Simulation summary

| crystal | space group | system | experiment | functional | remark | result |
|---|---|---|---|---|---|---|
| Na2IrO3 | C2/m | - | - | LDA | - | V/N 10.8 A^3/atom |
| hexagonal CdIn₂GeO₆ | P-6m2 | - | - | r²SCAN | - | electronic density of states near the Fermi level (within about 0.2 eV) 0.072 states/eV per atom |
| orthorhombic ordered In₀.₂₅Ga₀.₇₅Sb | Amm2 | at 4 GPa | - | r²SCAN | - | V/N 28.4 A^3/atom |
| trigonal ordered GaSe₀.₇₅S₀.₂₅ | P3m1 | - | - | PBE+D3(BJ) | - | Hill shear modulus 19.96 GPa; Young's modulus (Voigt–Reuss–Hill average) 49.55 GPa; elastic tensor component C11 96.01 GPa; elastic tensor component C12 26.30 GPa; elastic tensor component C13 10.88 GPa |
| 4H-ZnS | P6₃mc | - | ZnS (phase not stated): formation enthalpy -205 kJ/mol, or -1.06 eV/atom (298 K) | PBE | - | formation energy -0.80 eV/atom |
| In2PAs | P-4m2 | - | - | HSE06 | - | theoretical smallest direct gap 0.651 eV |
| orthorhombic BaPbZr₂O₆ | Pmm2 | +3% biaxial strain in the (001) plane | - | SevenNet-0 (machine-learned potential) | - | energy relative to the unstrained structure 20.35 meV/atom; mean biaxial stress (tension positive) 6.873 GPa |
| trigonal Sn₄SSe₅Te₂ | P3m1 | +3% biaxial strain in the (0001) plane, other dimensions held | - | PBE+D3(BJ) | doubtful | energy relative to the unstrained structure 14.06 meV/atom |
| monoclinic SiO₂ | Cc | at 4 GPa | SiO2 (Cc) at ambient pressure: volume 14.74 Å³/atom (diffraction) | Tersoff (force field) | - | V/N 14.6 A^3/atom |
| trigonal Cd₃S₂Se | P3m1 | -1% biaxial strain in the (10-10) plane | - | PET-OMAD-S (machine-learned potential) | - | energy relative to the unstrained structure 1.184 meV/atom; mean biaxial stress (tension positive) -0.739 GPa |
| tetragonal Ti₂TaW₃Al₁₀ | P4mm | - | - | LDA | - | crystallographic density Dx 7.628 g cm⁻³; avg. NN distance rNN 2.703 Å; a 3.822 Å; lattice parameter c 16.36 Å; mean bond length between the Ta site and its 12 nearest neighbours 2.799 Å |
| rhombohedral ordered Ga₀.₅Al₁.₅O₃ | R3 | - | - | PBEsol | - | reciprocal of the direction-averaged inverse hole effective mass 1.753 m0 |
| monoclinic Ca₂GeO₄ | P2₁/c | - | - | r²SCAN | - | CBM effective mass 0.45 m0 |
| tetragonal PbCaZr₂O₆ | P4/mmm | - | - | LAK | - | theoretical band gap Eg 3.40 eV |
| rhombohedral ordered Sc₀.₆Al₀.₄N | R-3m | - | - | PET-OMat-S (machine-learned potential) | - | V/N 10.3 A^3/atom |
| monoclinic AuCr₂GaO₄ | C2/m | -2% biaxial strain in the (001) plane | - | SevenNet-0 (machine-learned potential) | not the ground state | energy relative to the unstrained structure 7.267 meV/atom; mean biaxial stress (tension positive) -4.957 GPa |
| tetragonal Sr₃FeWO₇ | I4mm | - | - | PBE | - | electronic density of states near the Fermi level (within about 0.4 eV) 0.312 states/eV per atom; spin polarization P close to the Fermi level -47.21 %; largest on-site spin moment 3.309 μ_B |
| LuSi2TaO8 | I-4 | +2.4% biaxial strain in the (001) plane | - | HSE06@PBE | - | theoretical smallest direct gap 5.293 eV |
| GaAlNP | Pmm2 | -1% biaxial strain in the (010) plane | - | rVV10 | - | theoretical band gap Eg 0.00 eV |
| monoclinic SnPbO₂ | Cm | - | - | rev-vdW-DF2 | - | formation energy -1.28 eV/atom |
| alpha-quartz-type GaAsO₄ | - | -1.6% uniaxial strain along [11-20] | - | PBE | - | theoretical smallest direct gap 3.234 eV |
| K3LiO2 | Pn-3m | at 4 GPa | - | HSE06@PBE | - | theoretical smallest direct gap 3.387 eV |
| orthorhombic AlB₃N₃P | Pmm2 | - | - | r2SCAN+D3(BJ) | doubtful: it includes the strain energy of another functional's geometry | formation energy -0.32 eV/atom |
| trigonal GaTaCGe | P3m1 | on the lattice of GaVCGe | - | PBEsol | - | electronic density of states near the Fermi level (within about 0.2 eV) 0.386 states/eV per atom |
| 1T-HfS2 | P-3m1 | +3% biaxial strain in the (0001) plane, other dimensions held | unstrained HfS2 (CdI2 type, P-3m1): static permittivity 23.1 (in the basal plane, 298 K, infrared reflectance) | PBE+D3(BJ) | - | static dielectric constant κ 31.4 |
| WS₂ | - | sheet, -1.5% biaxial strain in its plane | - | HSE06 | - | conduction band minimum below the vacuum level 3.44 eV |
| trigonal CoCu₃In₄ | P3m1 | - | - | PBEsol | - | total magnetic moment per atom 0.15 μ_B/atom |
| orthorhombic NiSi | Pmmn | at 12 GPa | NiSi (Pnma) at ambient pressure: volume 12.10 Å³/atom (diffraction) | PBE | - | V/N 11.0 A^3/atom |
| trigonal Al₄TeSeS₂ | P3m1 | +1.5% biaxial strain in the (0001) plane, other dimensions held | - | PBE | doubtful: it includes the strain energy of another functional's geometry | energy relative to the unstrained structure -5.274 meV/atom |
| PdNi3 | Fm-3m | at 12 GPa | - | SCAN | - | theoretical band gap Eg 0.00 eV |
| AlBN2 | P-4m2 | - | - | GW (G₀W₀@PBE) | - | theoretical band gap Eg 4.52 eV |
| PtCu | Pm-3m | at 12 GPa | - | LAK | - | V/N 13.3 A^3/atom |